Calculated properties

- A7 Sb, -1% uniaxial strain along [11-20]: MS2 average volume per atom 29 Å³/atom; vs measured: unstrained Sb (R-3m): volume 30.14 Å³/atom (diffraction)
- Sn2GeSi3N8 (Pm): PET-OMat-S (machine-learned potential) polycrystalline shear modulus in the Voigt-Reuss-Hill approximation 60.99 GPa, Young's modulus (Voigt–Reuss–Hill average) 157.9 GPa, VRH Poisson's ratio 0.295, empirically predicted hardness H_V 9.209 GPa, polycrystalline longitudinal sound velocity 6.681 km s⁻¹, S-wave velocity of the polycrystalline material 3.605 km s⁻¹
- gamma-CuBr (F-43m), +1% biaxial strain in the (111) plane: DFT-PBE hole effective mass (harmonic mean over directions) 0.419 m0, ΔE vs. the undeformed cell 0.662 meV atom⁻¹; vs measured: unstrained CuBr (F-43m): hole mass 1.4 m_e (from emission band temperature shift, exciton-electron collision emission)
- KNaH4N2 (Pm), at 3 GPa: DFT (LDA) average volume per atom 9 Å³/atom
- ZnCoGaO4 (Imma): PBE+U heat of formation -1.8 eV atom⁻¹
- Mn3Co6Al2Sb (P-3m1): PET-OMat-S (machine-learned potential) bulk modulus B_0 190 GPa
- Ag2CaO2 (C2/c): DFT-PBE average volume per atom 19 Å³/atom
- KYZr2O6 (P4/mmm): HSE06@PBE calculated E_g (direct) 4.944 eV
- SnHf2Ge3 (I-4m2): DFT-PBE density 6.606 g/cm^3, mean NN distance 2.647 Å, lattice constant a 4.460 Å, ⟨d⟩ from the Hf site to its 4 NNs 2.636 Å
- V6PtSi (Pm-3): PET-OMat-S (machine-learned potential) heat of formation -0.5 eV atom⁻¹
- spinel MnTi2O4, +3% uniaxial strain along [001], other dimensions held: PET-OMat-S (machine-learned potential) ΔE vs. the undeformed cell 5.589 meV atom⁻¹, stress along the uniaxial loading direction (positive for tension) 5.340 GPa
- TiSn2GeO8 (P-1): DFT-HSE06 calculated E_g (direct) 3.903 eV
- Ruddlesden-Popper Sr3Fe2O6, -1.2% biaxial strain in the (110) plane: DFT-PBE average volume per atom 14 Å³/atom
- Mn2FeNi9 (Cmmm), -1% biaxial strain in the (001) plane: DFT-PBEsol average volume per atom 11 Å³/atom
- Mg2Zr3O8 (P63mc): DFT-PBE (remark: doubtful) hole effective mass (harmonic mean over directions) 4.174 m0
- MnCoNiGe (F-43m): DFT-PBEsol lattice constant a 5.691 Å, density 8.836 g/cm^3, mean NN distance 2.464 Å
- CdMn2ZnTe4 (Cm), +2% biaxial strain in the (001) plane: DFT-PBE total magnetic moment per atom 1.2 μB per atom
- Al3PAs2 (P63mc): PET-OMat-S+D3(BJ) (machine-learned potential) heat of formation -0.5 eV atom⁻¹
- Ir2Sn (P63/mmc), at 10 GPa: DFT-PBEsol average volume per atom 15 Å³/atom
- ScSbSe2Te, sheet: DFT (LDA) lattice constant a 3.939 Å, mean NN distance 2.763 Å, separation of the outermost nuclei along the surface normal 6.663 Å, shortest Sc nearest-neighbour distance 2.776 Å, distance from scandium to the furthest atom in its first coordination sphere 2.791 Å
- Al3SbAs2 (P3m1): DFT (LDA) hole effective mass (harmonic mean over directions) 0.207 m0
- LaMnPO (P4/nmm), at 4 GPa: SCAN (remark: doubtful) CBM effective mass 3.34 m0
- Mn2SeTe (P3m1): MACE-MPA-0 (machine-learned potential) (remark: not the ground state) bulk modulus B_0 39 GPa
- ottemannite Sn2S3 (Pnma), +0.75% shear strain between [010] and [001]: TASK calculated E_gap 1.0 eV; vs measured: unstrained Sn2S3 (Pnma): band gap 1.1 eV (single crystal, XPS and inverse photoemission)
- Ru7Rh (Amm2), +2.4% shear strain between [001] and [100]: CHGNet 0.3.0 (machine-learned potential) ΔE vs. the undeformed cell 1.642 meV atom⁻¹, τ 1.510 GPa
- TaTiGe2 (Immm): MACE-MPA-0 (machine-learned potential) average volume per atom 17 Å³/atom
- GeInSbTe4, sheet: HSE06@PBE (remark: doubtful) VBM depth below vacuum 5.3 eV
- Rb4HCl3 (P4/mmm), -1.5% biaxial strain in the (100) plane: DFT-PBEsol ΔE vs. the undeformed cell 1.665 meV atom⁻¹, ⟨σ_∥⟩ (tension positive) -0.452 GPa
- LaAgO2 (P-6m2): DFT-PBE average volume per atom 18 Å³/atom
- Na3PAs2I2 (Fmm2): PET-OMAD-S (machine-learned potential) average volume per atom 32 Å³/atom
- HfN (F-43m), +2% biaxial strain in the (110) plane: PW91 density of states N(E) averaged over approximately E_F ± 0.2 eV 0.329 states/eV per atom, average Fermi velocity 7.296 10⁵ m/s
- Cs2HgTe2 (Pbam): DFT-PBE (remark: doubtful) hole effective mass (harmonic mean over directions) 1.835 m0